First-principles data

Ru₂Si₃ (diruthenium trisilicide) (P6₃/mmc) / HSE / average volume per atom 14.5 Å^3/atom [expt.: Ru2Si3 (P-4c2): volume = 13.47 Å³/atom (diffraction)]
VMoNbS₆ (Cm), (001) plane strained biaxially by +2%, remaining dimensions unchanged / MGGAC / DOS within ~0.2 eV of E_F 0.409 states/eV per atom
Sc3SeTe2 (Immm) / GGA-PBEsol / bulk modulus B_0 74 GPa
Ba₃S₂Se (P-3m1) / PET-OMat-S (machine-learned potential) (remark: without LO-TO splitting) / highest-frequency Γ mode without LO–TO splitting 223 cm⁻¹